Calculated properties

CsBe₂F₅ (No. 150) by HSE06 => volume per atom 16.8 Å³ per atom [expt.: CsBe2F5 (P4132): volume 15.62 Å³/atom (diffraction)]
CsClO4 (R3m) by HSE06 => net magnetization 0.00 μ_B/atom
layered LiNbO₂, no spin by r2SCAN => heat of formation -2.61 eV/atom
CaSnCl₄ (No. 12) by HSE06+D3 => net magnetization 0.00 μ_B/atom
CuMn₂F₆ (No. 12) by r²SCAN+U => mass density 4.35 g/cm³, decomposition energy ΔE_d (compound minus competing phases) 60 meV/atom
KMn₂O₄ (No. 11) by r²SCAN+U => maximum local magnetic moment 3.31 μ_B, net magnetization 0.00 T, magnetic energy difference ΔE = E_other − E_FM (lowest-energy other order) -1 meV per magnetic atom
Sc3Cu2Sn3 (P3m1), no spin by r2SCAN => heat of formation -0.55 eV/atom
(HClO)(Cl₂)·H₂O (No. 8) by rev-vdW-DF2 => mass density 1.71 g/cm³